Within HSE06+D3(BJ), a sheet of GeP in P-3m1 (1 layer) is found to have a computed lowest direct band-gap energy E_dir of 2.921 eV. As measured, bulk GeP (C2/m) has a band gap of 0.9 eV.